DFT results

compound	space group	method	volume [Å³ per atom]	lab value
AlLu3O6	R-3, no. 148	r2SCAN	12.4	-
CaTaN2	R-3m	r2SCAN	12.0	-
CsCl-type AgY	-	r2SCAN	23.8	volume = 23.70 Å³/atom (diffraction)
VSCl	C2/m, no. 12	r2SCAN+U+rVV10	20.2	-
SrNiSn2	Cmcm	r2SCAN+rVV10	24.0	-
Y2SrO2	I4/mmm, no. 139	r2SCAN+rVV10	27.6	-
InHg2CuSe4	I-4, no. 82	HSE06	27.1	-
CoZnF6	R-3, no. 148	r2SCAN+U	11.2	-
MgMo2O4	Fd-3m	HSE06	11.6	-
ZnBiBaF7	P21/c, no. 14	r2SCAN+rVV10	14.3	-
rhombohedral graphite (carbon)	R-3m, no. 166	r2SCAN+rVV10	8.7	volume = 8.74 Å³/atom (diffraction)
KGa3	I-4m2	r2SCAN	23.8	volume = 24.30 Å³/atom (diffraction)
MgAg2SiSe4	I-4, no. 82	r2SCAN+rVV10	24.8	-
Ca2GaPN4	Pmn21	HSE06	13.1	-
La5B4N9	Pbcm, no. 57	r2SCAN	13.2	-
GeSiTe3	P-31m, no. 162	HSE06	30.1	-